Simulation summary

Co5Nb(100) surface (Cmmm), 3.6 Å thick by HSE06 => calculated bandgap energy 0.0 eV
In3ScZr3, (0001)-oriented film, around 12 Å in thickness, indices relative to the ordered structure's axes, outermost In exchanged for Cd by r²SCAN => calculated bandgap energy 0.0 eV
CoI3 (C2/m) by HSE12 => calculated bandgap energy 1.9 eV
beta-TaNO (P21/c), (110) surface, 3.5 Å film by HSE06 => calculated bandgap energy 2.9 eV; vs experiment: bulk TaNO (P21/c): band gap 2.4 eV (powder, diffuse reflectance)
MnTa3(110) surface (P4/mmm), 4.4 Å thick by HSE06 => calculated bandgap energy 0.0 eV
Cl3FK2V(010) surface (Immm), 9.8 Å thick by HSE06 (remark: not the ground state) => calculated bandgap energy 3.0 eV
arsenic(II) sulfide (C2/m) by HSE06+D3(BJ) (remark: doubtful) => calculated bandgap energy 0.6 eV; vs experiment: AsS (realgar, P21/c): optical gap 2.4 eV (photoconductivity)
germanium ditelluride(001) surface (C2/c), 20.1 Å thick by HSE06 => calculated bandgap energy 0.8 eV; vs experiment: GeTe2 (phase not stated): optical gap 0.82 eV (film, annealed at 100 °C, partly crystallised, Tauc plot)
nickel monogermanide(001) surface (P4/nmm), 19.2 Å thick by HSEsol+SOC => calculated bandgap energy 0.0 eV
BaPt (P63/mmc) by HSE06 => calculated bandgap energy 0.0 eV
Pb2PdCl6 (P21/c), (001) surface, 4.0 Å film by PBEsol => calculated bandgap energy 1.8 eV
MnCoAl (P4/nmm) by PBEsol => calculated bandgap energy 0.0 eV
CuPd4Sn(100) surface (C2/m), 9.0 Å thick by HSE06 => calculated bandgap energy 0.0 eV
Ti4SnPN2 (P-6m2) by r²SCAN => calculated bandgap energy 0.0 eV
LaSi3Ta(11-20) surface (P63/mmc), 9.3 Å thick by r²SCAN => calculated bandgap energy 0.0 eV
Mg3MoN3(001) surface (Cmcm), 8.9 Å thick by HSE06 => calculated bandgap energy 0.0 eV
Mo5Ta(10-10) surface (P-3m1), 7.7 Å thick by HSE06 => calculated bandgap energy 0.0 eV
ZrMoGe (Pnma), (001) surface, 8.3 Å film by HSE12s => calculated bandgap energy 0.0 eV
Mg6PdRh2(10-10) surface (P-3m1), 7.8 Å thick by PBEsol => calculated bandgap energy 0.0 eV
Pb3S5Zn2 (C2/m) by HSEsol+SOC => calculated bandgap energy 1.1 eV
As4MoV (Cm) by optB86b-vdW => calculated bandgap energy 0.0 eV
CSi8Sn (Cm) by r²SCAN => calculated bandgap energy 0.0 eV
AsGaInN(110) surface (Pmc21), 16.4 Å thick by r2SCAN+D4 => calculated bandgap energy 0.6 eV
Bi2La4Sb2ScZr3 (C2) by PBEsol => calculated bandgap energy 0.0 eV